{"formula": "SrAg5", "sg": "F-43m", "case": "at 1 GPa", "xc": "HISS", "remark": "doubtful", "electronic density of states near the Fermi level (within about 0.2 eV) [states/eV per atom]": 0.390}
{"formula": "hexagonal InGaO3", "sg": "P63/mmc", "xc": "optPBE-vdW", "theoretical minimum direct band gap [eV]": 1.539, "lab value": "InGaO3 (β-Ga2O3 type, C2/m): band gap = 3.3 eV (approximate)"}
{"formula": "K3Na6As2P", "sg": "Immm", "case": "-3% biaxial strain in the (010) plane", "xc": "HSE", "theoretical minimum direct band gap [eV]": 1.452, "ΔE vs. the undeformed cell [meV atom⁻¹]": 6.498, "mean in-plane stress (negative in compression) [GPa]": -1.481}
{"formula": "RbKAuAs", "sg": "P21/m", "xc": "r²SCAN", "V/N [Å3/atom]": 31.2}
{"formula": "SrRuP", "sg": "P4/nmm", "xc": "LDA", "electronic density of states near the Fermi level (within about 0.4 eV) [states/eV per atom]": 0.554}
{"formula": "potassium tetrachloroplatinate", "sg": "P4/mmm", "xc": "PET-OMAD-S (machine-learned potential)", "bulk modulus [GPa]": 14}
{"formula": "GaNbF6", "sg": "Fm-3m", "xc": "HSE", "theoretical minimum direct band gap [eV]": 4.680}
{"formula": "LiLu2O3H", "sg": "Immm", "xc": "WC", "electron effective mass m* [mₑ]": 0.40}
{"formula": "Al4GaAs5", "sg": "Imm2", "xc": "r²SCAN", "hole effective mass (harmonic mean over directions) [mₑ]": 0.240}
{"formula": "ThOsH6", "sg": "R-3m", "case": "at 2 GPa", "xc": "PBEsol0", "lowest zone-centre optic mode frequency (negative when imaginary) [cm^-1]": 72.52}
{"formula": "rock salt lanthanum monoxide", "sg": "Fm-3m", "xc": "HISS+SOC", "theoretical band-gap energy [eV]": 0.00, "lab value": "band gap = 0 eV (NaCl type, metallic, no gap)"}
{"formula": "NbMo2Se2Te4", "sg": "P3m1", "case": "at 4.5 GPa", "xc": "HSE", "theoretical band-gap energy [eV]": 0.00}
{"formula": "GaBr2I", "sg": "P-1", "case": "at 4 GPa", "xc": "rVV10", "remark": "without LO-TO splitting", "highest-frequency Γ mode without LO–TO splitting [cm^-1]": 300}
{"formula": "CaY2Ag2Au", "sg": "I4mm", "xc": "OFR2", "V/N [Å3/atom]": 23.2}
{"formula": "LaLuNb2O8", "sg": "Cm", "case": "-2% biaxial strain in the (001) plane", "xc": "r²SCAN", "theoretical minimum direct band gap [eV]": 3.614}
{"formula": "NiSbSe", "sg": "Pmn21", "case": "on the lattice of CuSbSe", "xc": "rev-vdW-DF2", "electronic density of states near the Fermi level (within about 0.2 eV) [states/eV per atom]": 0.650}
{"formula": "Co2Sn3", "sg": "P-3m1", "xc": "LDA", "ΔHf [eV/atom]": 0.08}
{"formula": "Cd2MnS3", "sg": "P63mc", "case": "on the lattice of Cd2ZnS3", "xc": "HSE", "magnetic moment per atom [μ_B/atom]": 0.83}
{"formula": "LaCoH6", "sg": "R-3m", "case": "-1.5% biaxial strain in the (0001) plane", "xc": "r²SCAN", "lowest zone-centre optic mode frequency (negative when imaginary) [cm^-1]": 107.0, "mean electronic dielectric constant ε∞": 6.537, "polarization-averaged long-wavelength refractive index": 2.557, "double refraction (ne − no)": 0.052}
{"formula": "InSbO3", "sg": "R3m", "xc": "LDA", "C13 [GPa]": 46.58, "C33 [GPa]": 103.0, "C44 [GPa]": 20.00, "polycrystalline Poisson's ratio ν (Hill average)": 0.357, "aggregate compressional wave velocity VP [km/s]": 4.513, "S-wave velocity of the polycrystalline material [km/s]": 2.131}
{"formula": "Co2NiSi3P6", "sg": "C2", "xc": "GGA-PBEsol", "aggregate compressional wave velocity VP [km/s]": 6.674, "S-wave velocity of the polycrystalline material [km/s]": 3.089, "θD from the mean sound velocity [K]": 408.2}
{"formula": "InAl3P4", "sg": "Pmm2", "xc": "LDA", "V/N [Å3/atom]": 21.1}
{"formula": "MgZn3S4", "sg": "Amm2", "xc": "MS0", "theoretical band-gap energy [eV]": 3.02, "lab value": "Zn0.75Mg0.25S (alloy, P63mc): band gap = 3.95 eV (film, 300 K, optical transmission)"}
{"formula": "MgTl2Se4", "sg": "R-3m", "case": "on the lattice of MgIn2Se4", "xc": "r2SCAN+D3(BJ)", "mean nearest-neighbour distance [Å]": 2.615, "⟨d⟩ from the Tl site to its 4 NNs [Å]": 2.657}
{"formula": "VB3", "sg": "R-3m", "xc": "HSE", "ΔHf [eV/atom]": -0.44}
{"formula": "L12 PtCu3", "case": "+2.4% biaxial strain in the (001) plane, other dimensions held", "xc": "r²SCAN", "remark": "without LO-TO splitting", "highest-frequency Γ mode without LO–TO splitting [cm^-1]": 209}
{"formula": "LaLu3Ag4O4", "sg": "I4mm", "xc": "rev-vdW-DF2", "remark": "doubtful: it includes the strain energy of another functional's geometry", "enthalpy of mixing ΔH_mix from the P4/nmm end members LaAgO and LuAgO [meV atom⁻¹]": 9.773}
{"formula": "Cd4S3Te", "sg": "Pmn21", "xc": "PBEsol+D3(BJ)", "hole effective mass (harmonic mean over directions) [mₑ]": 0.307}
{"formula": "Sn3As2P", "sg": "C2/m", "xc": "r2SCAN+rVV10", "ΔHf [eV/atom]": -0.05}
{"formula": "SnNI", "sg": "P4/nmm", "xc": "rVV10", "density [g/cm³]": 6.051, "mean nearest-neighbour distance [Å]": 2.642, "length of lattice vector a [Å]": 3.940, "c-axis length [Å]": 9.180, "⟨d⟩ from the Sn site to its 4 NNs [Å]": 2.220}
{"formula": "La4Hg3Zn", "sg": "P4/mmm", "case": "at 8 GPa", "xc": "HISS", "remark": "without LO-TO splitting", "highest-frequency Γ mode without LO–TO splitting [cm^-1]": 148}
{"formula": "CaZn5Te6", "sg": "P3m1", "xc": "EV93", "hole effective mass (harmonic mean over directions) [mₑ]": 0.417}